Within r2SCAN meta-GGA, tetragonal SrSnO₃ (No. 140) (at 3 GPa) is found to have a cell volume per atom of 13.1 Å³ per atom. Experimentally, SrSnO3 (Pnma) at ambient pressure has a volume of 13.07 Å³/atom (diffraction).